formula	space group	system	functional	remark	highest Γ-point phonon frequency [cm^-1]	observed
triclinic C$_{9}$H$_{5}$F$_{3}$MoO$_{3}$	P1, No. 1	at p = 4 GPa	HSE06+D3(BJ)	without LO-TO splitting	3347	C9H5F3MoO3 (P1) at ambient pressure: highest zone-centre phonon = 3126 cm⁻¹ (ATR infrared spectroscopy)
tetragonal Rb$_{4}$KNaLi$_{2}$Te$_{4}$	I$\bar{4}$2m, No. 121	-	PET-OMat-S (machine-learned potential)	without LO-TO splitting	222	-
trigonal Ga$_{6}$N$_{4}$PAs	P3m1, No. 156	-	DFT (PBEsol)	without LO-TO splitting	635	-
UAl2	Fd-3m	+2.4% uniaxial strain along [001]	PET-OMat-S (machine-learned potential)	without LO-TO splitting	413	-
rhombohedral BiInCl$_{6}$	R$\bar{3}$, No. 148	-	BEEF-vdW	without LO-TO splitting	273	-
monoclinic PtAuO$_{2}$	P2/m, No. 10	-	SevenNet-0 (machine-learned potential)	without LO-TO splitting	603	-
Sc4Pd3Au	Pm	-	MACE-MPA-0 (machine-learned potential)	without LO-TO splitting	216	-
monoclinic Ga$_{2}$Al$_{3}$BAs$_{6}$	Cm, No. 8	-	PET-OMAD-S (machine-learned potential)	without LO-TO splitting	566	-
C20H10N2	P-1	at 1.5 GPa	rVV10	without LO-TO splitting	3156	-
orthorhombic MgLu$_{2}$O$_{4}$	Cmce, No. 64	-	SevenNet-l3i5 (machine-learned potential)	without LO-TO splitting	657	-
Sc4RhPt2Pd	R-3m	-	MACE-MPA-0 (machine-learned potential)	without LO-TO splitting	221	-
tetragonal Rb$_{2}$CdTiO$_{4}$	I$\bar{4}$, No. 82	-	r2SCAN+D3(BJ)	without LO-TO splitting	774	-
tetragonal MgCo$_{2}$Pb	P4/mmm, No. 123	-	DFT (PBEsol)	without LO-TO splitting	309	-
cubic Sc$_{3}$BiO	Pm$\bar{3}$m, No. 221	-	MACE-MPA-0 (machine-learned potential)	without LO-TO splitting	326	-
CrOsCo4Al2	R-3m	-	PET-OMat-S (machine-learned potential)	without LO-TO splitting	332	-
monoclinic CaIn$_{2}$I$_{4}$	C2/m, No. 12	-	DFT (PBEsol)	without LO-TO splitting	183	-